DFT results

LDA gives hexagonal CdSe a cell parameter a of 4.249 Å and a c of 6.939 Å. Measurements on it find a = 6.05 Å.
r²SCAN predicts that Fe2Mo3O8 (space group P63mc) has a cell parameter a of 5.774 Å and a c of 9.916 Å. Experimentally, it has a = 5.773, c = 10.054 Å (diffraction).
BLYP predicts that aluminate sodalite Ca4Al6WO16 (space group I-43m, No. 217) has a formation energy from the elements of -3.20 eV per atom.
QSGW with the vertex predicts that Ba1 O1 S1 Zn1 (space group Cmcm, No. 63) (at the r2SCAN geometry) has a calculated direct band gap of 4.60 eV.